Calculated properties

Compound & Symmetry & Case & measured & Theory & Remark & Result \\
\hline
C10H10F6ClN2P & C2/m & - & - & r²SCAN+D3(BJ) & doubtful & hole mass (harmonic mean over directions) 6.617 m_e \\
TiRh4Zn2Ge & P4/mmm & +2% biaxial strain in the (001) plane & - & DFT-LDA & - & density of states within about 0.2 eV of the Fermi level 0.349 states/eV per atom \\
ordered TiW0.5Mo0.5Co4 & No. 156 & - & - & MACE-MPA-0 (machine-learned potential) & - & volume 12.3 Å³ per atom \\
PdCo2Fe2Ni2 & No. 8 & ordering with R3m symmetry, 0% of pairs unlike & - & WC & - & net moment 1.46 μB per atom \\
Ag2Cu2O3 & I41/amd & at 6 GPa & Ag2Cu2O3 (I41/amd) at ambient pressure: a = 5.898, c = 10.714 Å (single crystal, single-crystal X-ray diffraction) & r²SCAN & - & lattice constant a 5.756 Å; lattice constant c 10.70 Å; density 7.321 g/cm³; mean distance to the nearest neighbour 1.943 Å; shortest distance from O to its first shell of neighbours 1.884 Å; longest distance from O to its first shell of neighbours 2.049 Å \\
LuN2 & No. 225 & - & - & GGA-PBEsol & - & energy of formation 0.13 eV per atom \\
HfZrTi2Cr2Ru2 & P-4m2 & - & - & r²SCAN & doubtful & bulk modulus 152 GPa \\
MoTa2O8 & No. 35 & - & - & B3LYP & - & calculated band gap 2.78 eV \\